Computed values

Within r²SCAN, In4AsPSb2 [I-4] (+2% uniaxial strain along [001], other dimensions held) (remark: doubtful: the gap is so narrow that the bands may be crossed or inverted) is found to have a theoretical smallest direct gap of 0.118 eV.
Within HSE06, IrNaK₂H₆ [No. 225] ((110) biaxial strain, ε = -0.8%) is found to have a theoretical smallest direct gap of 3.916 eV.
Within r²SCAN, ordered AlP₀.₈Sb₀.₂ [No. 160] ((0001) biaxial strain, ε = +1%) is found to have a theoretical smallest direct gap of 1.075 eV.
double perovskite Ba2ScNbO6 [Fm-3m] (at 8 GPa) was studied in r²SCAN, where its theoretical smallest direct gap equals 3.317 eV.
Within HSE06, As₂Se₃ [No. 62] is found to have a theoretical smallest direct gap of 1.355 eV. In the lab, As2Se3 (phase not stated) shows a smallest direct gap of 2.0 eV (single crystal, 300 K, optical absorption).
NaSrN [No. 107] was studied in HSE06, where its theoretical smallest direct gap equals 1.399 eV.
Within DD-RSH-CAM, Li₂ThSr₂S₅ [No. 12] is found to have a theoretical smallest direct gap of 3.266 eV.
Within SCAN, RhAgS₂ [No. 160] is found to have a theoretical smallest direct gap of 1.050 eV.
2H-InAs was studied in GW (G0W0@HSE06), where its theoretical smallest direct gap equals 0.533 eV. Measurements on InAs (wurtzite, P63mc) find a band gap of 0.44 eV (nanostructure, 300 K, polarized photocurrent spectroscopy).
Al₅C₃N [No. 186] ((0001) biaxial strain, ε = -1%) was studied in HSE06, where its theoretical smallest direct gap equals 2.570 eV.
Within PBEsol, Rb2LiYBr6 elpasolite [Fm-3m] is found to have a theoretical smallest direct gap of 3.986 eV.
Al₃ScInN₅ [No. 160] (at the lattice parameters of InGaAl₃N₅) was studied in PBE0, where its theoretical smallest direct gap equals 3.505 eV.
Within HISS, Ca₄NPTe [No. 63] is found to have a theoretical smallest direct gap of 2.253 eV.
Zn₃Cd₂MgSe₆ [No. 156] was studied in HSE06, where its theoretical smallest direct gap equals 1.914 eV.
SnSi3Ge6 [Cm] was studied in PBEsol, where its theoretical smallest direct gap equals 0.452 eV.
Within PBEsol, InVO4 [Cmcm] (-0.8% uniaxial strain along [100]) is found to have a theoretical smallest direct gap of 3.148 eV.
Within r²SCAN50+SOC, M-type TaLuO₄ [No. 15] (under biaxial strain of -2.4% in the (001) plane, other dimensions fixed) is found to have a theoretical smallest direct gap of 9.204 eV.
Within HSEsol, KLiCdSe2 [P3m1] is found to have a theoretical smallest direct gap of 1.915 eV.
Within HSE06+D3, N2O [Pnma] (at 1 GPa) is found to have a theoretical smallest direct gap of 7.640 eV.
Within r²SCAN, GaBP2 [P3m1] (-1.5% biaxial strain in the (0001) plane) is found to have a theoretical smallest direct gap of 0.869 eV.
paraelectric Al₂BaO₄ ([11̄00] axis strained uniaxially by -1.5%) was studied in PBEsol, where its theoretical smallest direct gap equals 4.175 eV. When Al2BaO4 (P63) is measured, the optical gap is 6.5 eV (roughly, at 10 K, by ultraviolet excitation spectroscopy, on a powder).
HgPb₂Mg₃S₆ [No. 156] was studied in HSE06, where its theoretical smallest direct gap equals 2.269 eV.
Al₄SiGe₃P₄ [No. 8] ((001) biaxial strain, ε = +2%) was studied in GLLB-SC, where its theoretical smallest direct gap equals 0.887 eV.
KInO2 [P63/mmc] (-1% biaxial strain in the (11-20) plane) was studied in HSE06, where its theoretical smallest direct gap equals 3.872 eV, its energy relative to the unstrained cell equals 1.766 meV/atom and its mean in-plane stress, positive in tension equals -1.978 GPa.